crystal, space group, case, experiment, method, remark, result
cubic Cu3PS4 (copper thiophosphate), "P-43m, cubic", -, -, BLYP, -, formation energy -0.20 eV/atom
tetragonal ZnAlZr, "I4mm, tetragonal", -, -, PET-MAD-S 1.6 (machine-learned potential), -, elastic constant C44 87.49 GPa; Poisson's ratio (Hill average) 0.327; longitudinal speed of sound in a polycrystal 5.062 km/s; transverse speed of sound in a polycrystal 2.567 km/s; elastic Debye temperature 330.7 K
tetragonal HfSb2 (hafnium diantimonide), "P4/nmm, tetragonal", -, -, OFR2, -, formation energy -0.40 eV/atom
cubic SnRuCo2, "Fm-3m, cubic", -, -, r²SCAN+SOC, -, magnetic moment 1.26 μB/atom
rhombohedral ordered InP0.75Sb0.25, "R3m, rhombohedral", -, -, HSE06, -, bulk modulus 60 GPa
rhombohedral AlTi2C, "R-3m, rhombohedral", -, -, LDA, without LO-TO splitting, highest zone-center phonon 679 cm-1
rhombohedral Sc4SrBa2O9, "R-3m, rhombohedral", -, -, HSE06, -, calculated band gap 4.98 eV
tetragonal InCd2KSe4, "I-42m, tetragonal", -, -, r²SCAN, -, volume 30.8 Å³/atom
Rb2K2OBr2, I4/mmm, -, -, BLYP+D3, doubtful, hole mass (harmonic mean over directions) 1.680 m_e
rhombohedral Sc2SbAsO6, "R3m, rhombohedral", -, -, r²SCAN+D3(BJ), -, formation energy -2.58 eV/atom
orthorhombic Ni3Rh2, "Immm, orthorhombic", -, -, optB88-vdW, doubtful: it includes the strain energy of another functional's geometry, formation energy 0.05 eV/atom
ZnN6, P21/c, +1% biaxial strain in the (001) plane, -, rVV10, -, volume 14.0 Å³/atom
WSe3, Pbcm, -, -, HSE06, -, calculated band gap 0.45 eV
tetragonal ordered LiCl0.5I0.5, "I-42d, tetragonal", under biaxial strain of +3% in the (001) plane, -, evGW0@PBEsol, -, calculated smallest direct gap 6.752 eV
hexagonal Mn3N, "P6_322, hexagonal", -, -, r²SCAN, not the ground state, magnetic moment 2.30 μB/atom
GaTa2C MAX phase, -, uniaxially strained by +1.2% along [1-100], -, HSE06, -, volume 14.2 Å³/atom
tetragonal AlIn2P2As, "I-4m2, tetragonal", -, -, SG4, -, hole mass (harmonic mean over directions) 0.165 m_e; shear modulus (Hill average) 32.21 GPa; Young's modulus (Hill average) 83.81 GPa; elastic constant C11 122.3 GPa; elastic constant C12 34.57 GPa
tetragonal Ni2YSi2, "I4/mmm, tetragonal", under biaxial strain of +1% in the (110) plane, -, r²SCAN, -, strain normal to the (110) plane -0.861 %
AlB2-type Ga2Ba, -, -, -, HSE06, -, density of states within about 0.2 eV of the Fermi level 0.469 states/eV per atom; mean Fermi velocity 4.028 10⁵ m/s
SrCa5S2Se4, C2/m, -, -, DD-RSH-CAM, -, calculated band gap 3.77 eV
cubic Fe3Ge, "Fm-3m, cubic", uniaxially strained by -1.2% along [111], -, HSE06, -, lowest optical phonon at the zone centre (negative if imaginary) 166.8 cm⁻¹
ZrTiTa4Mo6, C2/m, at 2.5 GPa, -, PET-OMat-S (machine-learned potential), -, volume 16.7 Å³/atom
CdBi2Te2Se2, C2, -, -, SevenNet-l3i5 (machine-learned potential), -, formation energy -0.24 eV/atom
trigonal AlNaSe2, "P-3m1, trigonal", -, -, PET-OMat-S (machine-learned potential), -, bulk modulus 47 GPa
Zr2SSeTe2, P3m1, -, -, r²SCAN, -, calculated band gap 0.00 eV
trigonal AlInLaGe2, "P3m1, trigonal", -, -, PET-OMAD-S (machine-learned potential), without LO-TO splitting, highest zone-center phonon 230 cm-1
cubic BiLaBa2O6, "Fm-3m, cubic", -, BiLaBa2O6 (C2/m): band gap 1.6 eV (optical absorption), B1WC, -, calculated band gap 3.96 eV
tetragonal GaMnSi, "I4/mmm, tetragonal", under biaxial strain of +2% in the (001) plane, -, BLYP, -, "density of states within about 0.2 eV of the Fermi level 0.604 states/eV per atom; energy relative to the unstrained cell 7.803 meV/atom; mean in-plane stress, positive in tension 4.336 GPa"
trigonal BiTlMgCl6, "P312, trigonal", -, -, mBJ, -, electron effective mass 1.59 m_e
tetragonal TiCdBaSe4, "P4/nbm, tetragonal", -, -, SevenNet-0 (machine-learned potential), without LO-TO splitting, highest zone-center phonon 309 cm-1
1T-palladium ditelluride, -, "[0001] axis strained by -2.25%, remaining dimensions unchanged", -, r²SCAN, -, mean distance to the nearest neighbour 2.715 Å; shortest distance from Te to its first shell of neighbours 2.715 Å; longest distance from Te to its first shell of neighbours 2.715 Å
rhombohedral SnPb2Cd2S5, "R3m, rhombohedral", in the unit cell of Mg2Pb2SnS5, -, PET-OMat-S+D3(BJ) (machine-learned potential), without LO-TO splitting, highest zone-center phonon 274 cm-1